crystal & symmetry & case & functional & remark & result & observed \\
\hline
InAl$_2$PAs$_2$ & P3m1 & ε = -2.25% along [1$\bar{1}$00], all other strain components zero & PBEsol & - & average nearest-neighbor distance ⟨d$_{NN}$⟩ 2.426 angstrom; shortest P nearest-neighbour distance 2.366 angstrom; longest P bond length in the first coordination shell 2.427 angstrom & - \\
hcp Lu & - & +2% [0001] uniaxial strain & PBE & - & average volume per atom 29.3 Å³ per atom & unstrained Lu (P63/mmc): volume = 29.69 Å³/atom (diffraction) \\
antifluorite Na$_2$O & - & -2% [001] uniaxial strain & PET-OMAD-S (machine-learned potential) & - & average volume per atom 14.0 Å³ per atom & unstrained Na2O (Fm-3m): volume = 14.25 Å³/atom (diffraction) \\
AlN & - & - & PBEsol & - & hole eff. mass (directional harmonic avg.) 0.679 m_0 & - \\
cubic CdSe & F$\bar{4}$3m & - & PET-MAD-S 1.6 (machine-learned potential) & - & formation energy -0.76 eV per atom & CdSe (α, P63mc): formation enthalpy = -142 kJ/mol, or -0.7359 eV/atom (298.15 K, third-law evaluation of vapour pressures, Knudsen torsion effusion) \\
famatinite-type InGa3P4 & I-42m & on the lattice of InAl3P4 & PBEsol & - & electron effective mass m* 0.10 m_0 & - \\
inverse perovskite La$_3$InN & - & - & LDA+SOC & doubtful: it includes the strain energy of another functional's geometry & formation energy -1.01 eV per atom & - \\
HfSiC$_2$ & R3m & +1% [0001] uniaxial strain & PBEsol & - & average volume per atom 13.1 Å³ per atom & - \\
BeZnS$_2$ & R3m & +0.5% [0001] uniaxial strain & PBEsol & - & average volume per atom 16.7 Å³ per atom & - \\
Al3AsSb2 & P3m1 & -3% uniaxial strain along [0001] & LAK & - & electron effective mass m* 0.15 m_0 & - \\
KO$_3$Br & R3m & - & SevenNet-l3i5 (machine-learned potential) & - & formation energy -0.67 eV per atom & formation enthalpy = -86 kcal/mol (single crystal, 298 K) \\
Ir$_3$Rh & Pm$\bar{3}$m & - & PBEsol & - & theoretical density 20.26 g cm⁻³; average nearest-neighbor distance ⟨d$_{NN}$⟩ 2.700 angstrom; length of lattice vector a 3.819 angstrom; average distance between Ir and its 12 nearest neighbours 2.700 angstrom; average distance between Rh and its 12 nearest neighbours 2.700 angstrom & - \\
C15 Au$_2$Pb & - & - & PBE & - & theoretical band-gap energy 0.00 eV & band gap = 0 eV (a metal, no gap) \\
Sc2GaN3 & I4/mmm & -4.5% uniaxial strain along [001], other dimensions held & PBEsol & - & E(ε) − E(0) 30.58 meV per atom; applied uniaxial stress (σ > 0 for tension) -21.74 GPa & - \\
Al$_3$PAs$_2$ & P3m1 & - & HSE06+D3(BJ) & - & theoretical direct band gap 3.010 eV & - \\
HfAl$_2$ & I4/mmm & - & PBEsol & - & DOS near E$_F$ (about ±0.2 eV) 0.438 states/eV per atom; mean Fermi speed 5.695 10⁵ m/s; unscreened plasma energy averaged over polarisation directions 5.262 eV; Drude plasma frequency for light polarized in the basal plane 5.684 eV; unscreened plasma frequency along c 4.297 eV; direction-averaged ρλ 12.88 10⁻¹⁶ Ω m² & - \\
GeSi$_3$ & P3m1 & -0.5% [0001] uniaxial strain & GW (G0W0@PBE) & - & theoretical band-gap energy 0.82 eV & - \\
LiScS$_2$ & R$\bar{3}$m & - & PBEsol & - & electron effective mass m* 0.53 m_0 & - \\
Cu$_2$RhAg & P3m1 & - & PET-OMat-S (machine-learned potential) & - & elastic stiffness c44 36.52 GPa; Poisson's ratio (Hill) 0.347; speed of sound (longitudinal, polycrystalline) 4.583 km s⁻¹; transverse sound velocity v$_t$ of the polycrystalline aggregate 2.219 km s⁻¹; elastic Debye temperature θ$_D$ 308.2 K & - \\
TiMo$_2$B$_6$ & R$\bar{3}$m & - & PBE & - & average volume per atom 8.7 Å³ per atom & - \\
2H-AgInO2 & P63/mmc & - & PBEsol & - & G$_{Hill}$ 31.74 GPa; E$_{VRH}$ 87.72 GPa; elastic stiffness c11 170.8 GPa; elastic stiffness c12 72.53 GPa; elastic stiffness c13 90.33 GPa & - \\
rock-salt LiCl & Fm$\bar{3}$m & - & HSE06+D3(BJ) & - & theoretical band-gap energy 8.00 eV & band gap = 9.4 eV (rock salt, mostly low-temperature values) \\
Hf$_2$ZrC$_2$N & P$\bar{3}$m1 & - & WC & - & DOS near E$_F$ (about ±0.2 eV) 0.167 states/eV per atom & - \\
BaB$_6$ & Pm$\bar{3}$m & lattice fixed to that of CaB$_6$ & PBEsol & - & average nearest-neighbor distance ⟨d$_{NN}$⟩ 1.869 angstrom; average distance from the Ba site to its 24 nearest neighbors 3.036 angstrom & - \\
Sc$_2$InN$_3$ & P$\bar{3}$m1 & - & HSEsol & - & theoretical band-gap energy 2.08 eV & - \\
HfWSi & P3m1 & - & PET-MAD-S 1.6 (machine-learned potential) & - & wavenumber of the lowest-lying optical phonon at the Brillouin zone centre (negative if imaginary) 110.3 cm^-1 & - \\
CuZn2O3 & I4/mmm & - & SevenNet-l3i5 (machine-learned potential) & - & G$_{Hill}$ 50.05 GPa; E$_{VRH}$ 137.1 GPa; elastic stiffness c11 258.6 GPa; elastic stiffness c12 115.6 GPa; elastic stiffness c13 154.8 GPa; elastic stiffness c33 212.1 GPa & - \\
Ge$_3$Si & P$\bar{4}$m2 & - & PBEsol & - & compression modulus 75 GPa & - \\
RbICl$_2$ & R$\bar{3}$m & - & PBEsol0 & - & theoretical band-gap energy 3.82 eV & - \\
ZnGeN2 & R-3m & -2.4% biaxial strain in the (0001) plane & PBE0@PBE & - & theoretical band-gap energy 2.89 eV & ZnGeN2 (Pna21): band gap = 3.4 eV (vapor-liquid-solid grown, photoluminescence) \\
MgO & - & +0.8% [001] uniaxial strain & PBE+D3 & - & electron effective mass m* 0.35 m_0 & - \\
cubic BAs & F-43m & - & GFN1-xTB (tight binding) & - & average volume per atom 13.1 Å³ per atom & volume = 13.63 Å³/atom (diffraction) \\